Simulation summary

Task: estimate the r²SCAN+U result for MgFe₂O₄ [P2₁/c, #14].
Answer: calculated lowest direct bandgap 2.14 eV

Task: estimate the HSE06 hybrid DFT result for Cs2Se [I4/mmm].
Answer: calculated lowest direct bandgap 1.92 eV

Q: What does r²SCAN+D4 give for PtBrCl [Cm, #8]?
A: The calculated lowest direct bandgap is 1.64 eV.

Task: estimate the HSE06 hybrid DFT result for RbTaN2 [I-42d].
Answer: calculated lowest direct bandgap 3.47 eV
As measured, RbTaN2 (Pbca) has a band gap of 2.5 eV (powder, diffuse reflectance).

Q: What does HSE06 hybrid DFT give for K₃ScV₂O₈ [P3̄m1, #164]?
A: The calculated lowest direct bandgap is 4.80 eV.

Q: What does HSE06 hybrid DFT give for As₂Se₃ [C2, #5]?
A: The calculated lowest direct bandgap is 1.47 eV.
Measurements on As2Se3 (phase not stated) find a smallest direct gap of 2.0 eV (single crystal, 300 K, optical absorption).

Q: What does HSE06 hybrid DFT give for KVB2O6 [Cc]?
A: The calculated lowest direct bandgap is 4.04 eV.

Task: estimate the r²SCAN+U result for KVF₃ [I4/mcm, #140].
Answer: calculated lowest direct bandgap 3.03 eV

Task: estimate the HSE06 hybrid DFT result for Na3As-type Na₃Sb.
Answer: calculated lowest direct bandgap 1.00 eV
Experimentally, it has a band gap of 1.1 eV (hexagonal, n-type photocathode).

Task: estimate the HSE06 hybrid DFT result for HgGa₂Te₄ [C2/m, #12].
Answer: calculated lowest direct bandgap 0.99 eV

Q: What does r2SCAN meta-GGA give for Te2Cl [Pnma]?
A: The calculated lowest direct bandgap is 0.67 eV and the calculated band-gap energy (incl. SOC) is 0.70 eV.

Q: What does HSE06 hybrid DFT give for NaCuNb₂S₄ [P3m1, #156]?
A: The calculated lowest direct bandgap is 0.88 eV.